Na2CaVO(PO4)2 (Pnma): calculated and measured properties

Volume
- calculated, r2SCAN+U: 11.55 Å³/atom
- measured: 11.56 Å³/atom (diffraction)